Calculated properties

| formula | symmetry | system | observed | method | remark | result |
|---|---|---|---|---|---|---|
| ordered Mg₀.₂₅Cd₀.₂₅Zn₀.₅S | P3m1 | +1% biaxial strain in the (0001) plane | - | DFT-PBEsol | - | lattice constant a 3.950 Å; lattice constant c 12.82 Å; density 3.794 g/cm³; mean distance to the nearest neighbour 2.380 Å; shortest distance from S to its first shell of neighbours 2.322 Å; longest distance from S to its first shell of neighbours 2.519 Å |
| Na₂AuAlCl₆ | P4/mmm | - | - | PET-MAD-S 1.6 (machine-learned potential) | without LO-TO splitting | highest zone-center phonon frequency 483 cm-1 |
| Au₂AsPO₈ | C2 | +1.5% biaxial strain in the (001) plane | - | SevenNet-l3i5 (machine-learned potential) | - | energy relative to the unstrained cell 0.998 meV/atom; mean in-plane stress, positive in tension 0.668 GPa |
| WMoS3Te | P3m1 | - | - | PBE0@PBE | - | calculated smallest direct gap 2.472 eV |
| rock-salt CdTe | Fm-3m | - | - | PBE+D3(BJ) | - | density of states within about 0.2 eV of the Fermi level 0.438 states/eV per atom; mean Fermi velocity 5.706 10⁵ m/s |
| MgSnO₃ | R3c | -2% uniaxial strain along [0001] | - | rigid-ion Morse (force field) | - | volume 11.1 Å³/atom |
| TaN | P63mc | - | TaN (P6/mmm): volume 11.28 Å³/atom (diffraction) | DFT-PBEsol | - | volume 12.8 Å³/atom |
| fcc Ir | Fm-3m | - | C44 256 GPa (single crystal, 300 K), Poisson's ratio 0.26 (fcc, 293 K), longitudinal speed of sound 5.444 km/s (298 K, quasi-isotropic), transverse speed of sound 3.145 km/s (298 K, quasi-isotropic), Debye temperature 420 K (calorimetric, limit T to 0 K) | DFT-PBEsol | - | elastic constant C44 286.5 GPa; Poisson's ratio (Hill average) 0.240; longitudinal speed of sound in a polycrystal 5.601 km/s; transverse speed of sound in a polycrystal 3.275 km/s; elastic Debye temperature 448.1 K |